Simulation summary

We ran GGA-PBEsol on Co1 Ru1 [R3̄m, no. 166] (sheared by +1.12% between the [112̄0] and [0001] axes) (remark: not the ground state) and found that its mean distance to the nearest neighbour is 2.533 Å, its shortest distance from Ru to its first shell of neighbours is 2.533 Å and its longest distance from Ru to its first shell of neighbours is 2.581 Å.
We ran DFT-LDA on beta-ZrSi [Cmcm] and found that its volume is 16.9 Å³/atom. In experiments on it, the volume is 17.49 Å³/atom (diffraction).
When Bi1 Sb3 Se1 Te5 [R3m, no. 160] (-3% uniaxial strain parallel to [11̄00]) is calculated with PET-MAD-S 1.6+D3(BJ) (machine-learned potential), the energy relative to the unstrained cell is 4.293 meV/atom and the uniaxial stress, positive in tension is -1.420 GPa.
We ran optB88-vdW on Zn3Al5 [P2/m] (remark: doubtful) and found that its density of states within about 0.2 eV of the Fermi level is 0.303 states/eV per atom.